Computed values

zinc-blende InSb [F-43m] by r2SCAN => Vickers hardness predicted by an empirical model 3.390 GPa, polycrystalline longitudinal elastic wave velocity vl 3.628 km s⁻¹, shear sound speed (polycrystalline) 2.008 km s⁻¹, Debye temperature from elastic wave velocities 203.1 K [observed: Knoop hardness = 2.16 GPa, longitudinal speed of sound = 3.7 km/s, transverse speed of sound = 1.91 km/s (293 K), Debye temperature = 200 K (zincblende, 0 K)]
Ge₇Sn [P4̄3m] by MACE-MPA-0 (machine-learned potential) => Vickers hardness predicted by an empirical model 4.922 GPa, polycrystalline longitudinal elastic wave velocity vl 4.527 km s⁻¹, shear sound speed (polycrystalline) 2.486 km s⁻¹, Debye temperature from elastic wave velocities 283.4 K
In₂Ga₂PAs₃ [F4̄3m] by PET-OMAD-S (machine-learned potential) => Vickers hardness predicted by an empirical model 4.507 GPa, polycrystalline longitudinal elastic wave velocity vl 4.373 km s⁻¹, shear sound speed (polycrystalline) 2.388 km s⁻¹, Debye temperature from elastic wave velocities 272.0 K
SC16 GaAs [Pa3̄] by optPBE-vdW => Vickers hardness predicted by an empirical model 5.942 GPa, polycrystalline longitudinal elastic wave velocity vl 4.469 km s⁻¹, shear sound speed (polycrystalline) 2.704 km s⁻¹, Debye temperature from elastic wave velocities 316.1 K [observed: GaAs (F-43m): longitudinal speed of sound = 5.2 km/s (293 K), transverse speed of sound = 3.35 km/s (300 K), Debye temperature = 344 K (0 K); GaAs (cubic, F-43m): Knoop hardness = 750 kgf/mm² (298 K)]
α-Sn by GFN1-xTB (tight binding) => Vickers hardness predicted by an empirical model 2.578 GPa, polycrystalline longitudinal elastic wave velocity vl 3.775 km s⁻¹, shear sound speed (polycrystalline) 1.727 km s⁻¹, Debye temperature from elastic wave velocities 178.1 K [observed: Debye temperature = 210 K (gray); Sn (I41/amd): Vickers hardness = 5 kgf/mm² (typical value), transverse speed of sound = 1.67 km/s (293 K, isotropic solid); Sn (phase not stated): longitudinal speed of sound = 3.32 km/s (bulk (plate) velocity)]
zinc-blende GaSb [F4̄3m] by PBEsol => Vickers hardness predicted by an empirical model 4.649 GPa, polycrystalline longitudinal elastic wave velocity vl 4.103 km s⁻¹, shear sound speed (polycrystalline) 2.350 km s⁻¹, Debye temperature from elastic wave velocities 254.4 K [observed: hardness = 450 kgf/mm² (zincblende), longitudinal speed of sound = 4.3 km/s, transverse speed of sound = 2.52 km/s, Debye temperature = 269 K]
diamond (C) by PET-OMat-S (machine-learned potential) => Vickers hardness predicted by an empirical model 74.47 GPa, polycrystalline longitudinal elastic wave velocity vl 17.59 km s⁻¹, shear sound speed (polycrystalline) 11.88 km s⁻¹, Debye temperature from elastic wave velocities 2160 K [observed: microindentation hardness = 100 GPa (diamond), longitudinal speed of sound = 17.5 km/s (diamond), transverse speed of sound = 12.31 km/s (cubic, 298 K, quasi-isotropic), Debye temperature = 1860 K (diamond, approximate)]